Simulation summary

We ran DFT-r2SCAN on AuNa3O2 (P42/mnm) and found that its volume is 17.7 Å^3/atom. Experiment gives it a volume of 17.97 Å³/atom (diffraction).
We ran DFT-r2SCAN on CaRh2As2 (I4/mmm) and found that its ΔH_f is -0.84 eV per atom.